PBEsol predicts that Al2Rh [#12] has a density of states within about 0.2 eV of the Fermi level of 0.441 states/eV per atom, a Drude plasma energy (mean over directions) of 4.907 eV and a resistivity times mean free path, ρλ (mean over directions) of 11.93 10⁻¹⁶ Ω m².

Experimentally, BeO (P63mc) has a band gap of 10.6 eV. DD-r2SCANH predicts that zinc-blende beryllium oxide has a calculated smallest direct gap of 11.45 eV.

vdW-DF3-opt2 gives WCoPt [#44] a density of states within about 0.2 eV of the Fermi level of 0.782 states/eV per atom and a mean Fermi velocity of 4.010 10⁵ m/s.

r2SCAN predicts that Mg2Ir3Sb [#164] has a lattice constant a of 4.434 Å, a lattice constant c of 5.416 Å, a density of 13.45 g/cm³ and a mean distance to the nearest neighbour of 2.676 Å.

In experiments on unstrained InS (β, orthorhombic), the smallest direct gap is 2.58 eV. r2SCANh gives indium monosulfide [#187] (same cell size and shape as InSe) a calculated smallest direct gap of 1.381 eV.

r2SCAN gives GaSiCN [#156] a volume of 11 Å³/atom.

r2SCAN predicts that AgCd2InS4 [#121] (at a pressure of 1.5 GPa) has a calculated smallest direct gap of 1.152 eV.

When NbC (Fm-3m) is measured, the volume is 11.16 Å³/atom (diffraction). PBEsol predicts that niobium carbide [#38] has a volume of 11 Å³/atom.

r2SCAN predicts that In6Al2O [Fm-3m] (on the lattice of Sc6Al2O) (remark: without LO-TO splitting) has a highest zone-center phonon of 288 cm-1.

r2SCAN predicts that SrLaAgSe3 [Cmcm] has a lattice constant a of 4.294 Å, a lattice constant b of 13.91 Å, a lattice constant c of 11.17 Å, a density of 5.686 g/cm³ and a mean distance to the nearest neighbour of 2.786 Å.

r2SCAN gives CsTlGeCl5Br [#44] a formation energy of -1.3 eV/atom.

M08-HX gives Ga2AlP3 [#119] (at a pressure of 4.5 GPa) a calculated band gap of 4.0 eV.

PET-OMat-S (machine-learned potential) predicts that cubic Mn2FeGa (ε_biax = -2% in the (001) plane) (remark: without LO-TO splitting) has a highest zone-center phonon of 274 cm-1.

PBEsol gives BaMgAu2Ga2 [P-3m1] a resistivity at 300 K of 25 μΩ cm.

LDA predicts that NaGeCl3 [#161] (remark: doubtful: it includes the strain energy of another functional's geometry) has a formation energy of -1.3 eV/atom.

PBEsol+SOC predicts that Sr2Cu3Ge [R-3m] (on the lattice of Sr2Pd3Ge) has a density of states within about 0.2 eV of the Fermi level of 0.418 states/eV per atom.